Simulation summary

[r²SCAN+rVV10] Ba-Ni-Ir compound Ba₂Ni₂Ir (R-3m, rhombohedral): E_f = -0.1 eV atom⁻¹
[r2SCAN] monoclinic barium orthotitanate: E_f = -3.3 eV atom⁻¹; vs measured: formation enthalpy -2243 kJ/mol
[r²SCAN+rVV10] wolframite indium tantalate (P2/c, monoclinic): E_f = -2.7 eV atom⁻¹
[r2SCAN] Hf-Co-Zn compound HfCoZn (Imma, orthorhombic): E_f = -0.2 eV atom⁻¹
[r2SCAN] Cr3Al2C (P4132), no spin: E_f = 0.1 eV atom⁻¹
[HSE06] K2Hf(BO3)2 (R-3m): E_f = -2.7 eV atom⁻¹
[r2SCAN] Mg3ZnO4 (Cm): E_f = -2.6 eV atom⁻¹
[r2SCAN] CaHfN₂ (calcium hafnium nitride) (R-3m, rhombohedral): E_f = -1.8 eV atom⁻¹
[r2SCAN] Gd₄Si₂O₇Se₃ (I4₁/amd, tetragonal): E_f = -3.1 eV atom⁻¹
[r²SCAN+rVV10] Sn₃Te₄ (tin telluride) (R-3m, rhombohedral): E_f = -0.3 eV atom⁻¹
[HSE06] MgZn7O8 (P3m1): E_f = -1.7 eV atom⁻¹
[r²SCAN+rVV10] RbCuO (I4/mmm): E_f = -1.1 eV atom⁻¹
[r2SCAN] B2 YZn (Pm-3m), no spin: E_f = -0.4 eV atom⁻¹; vs measured: YZn (Pm-3m): formation enthalpy -89.7 kJ/mol, or -0.465 eV per atom (give or take 0.023, extrapolated from higher temperatures, at 298 K, from the vapour pressure of zinc)
[r²SCANh] Zn₇MgTe₈O₃₂ (C2, monoclinic): E_f = -1.3 eV atom⁻¹
[r2SCAN] Ta-Nb-Re compound TaNb₂Re (Immm, orthorhombic): E_f = -0.3 eV atom⁻¹
[r2SCAN] La₇Ga₁₆OsO₃₆ (lanthanum gallium osmium oxide) (Cm, monoclinic): E_f = -2.5 eV atom⁻¹
[r²SCAN+rVV10] TcRb₂I₄Br₂ (I4/mmm, tetragonal): E_f = -1.1 eV atom⁻¹
[r²SCAN+rVV10] potassium hexabromohafnate (K₂HfBr₆) (P2₁/c, monoclinic): E_f = -1.8 eV atom⁻¹
[r2SCAN] Hf-Pd-Al compound Hf₃Pd₃Al₂ (Cmcm, orthorhombic): E_f = -0.6 eV atom⁻¹
[r2SCAN] Cu-Sn compound CuSn₂ (Fm-3m, cubic): E_f = 0.1 eV atom⁻¹
[r2SCAN] Ru-Pd compound Ru₃Pd (Fm-3m, cubic): E_f = 0.5 eV atom⁻¹
[r2SCAN] Nb3Mo3Al2 (Pmm2), no spin: E_f = -0.2 eV atom⁻¹
[r2SCAN] Y-Ni-In compound YNiIn (P-62m, hexagonal): E_f = -0.5 eV atom⁻¹
[r2SCAN] SrY₂O (strontium yttrium oxide) (R-3m, rhombohedral): E_f = -1.3 eV atom⁻¹
[r²SCAN+rVV10] TiIn₃₁Te₁₆S₃₂ (P1, triclinic): E_f = -0.6 eV atom⁻¹
[r2SCAN] V-Mn-Co-Ga compound VMnCoGa (F-43m, cubic): E_f = -0.2 eV atom⁻¹
[r2SCAN] HfZr15O32 (I-42m): E_f = -3.7 eV atom⁻¹
[r2SCAN] Sc-Mn-Sn compound ScMn₆Sn₆ (P6/mmm, hexagonal): E_f = -0.2 eV atom⁻¹
[r2SCAN] Sc₂HfSe₄ (scandium hafnium selenide) (Cmmm, orthorhombic): E_f = -1.8 eV atom⁻¹
[r2SCAN] Sr₂NdMn₂O₇ (strontium neodymium manganese oxide) (I4/mmm, tetragonal): E_f = -2.9 eV atom⁻¹
[r2SCAN] Mg17CdAl11 (Cm): E_f = 0.0 eV atom⁻¹
[r2SCAN] tantalum arsenide (TaAs) (I4₁md, tetragonal): E_f = -0.6 eV atom⁻¹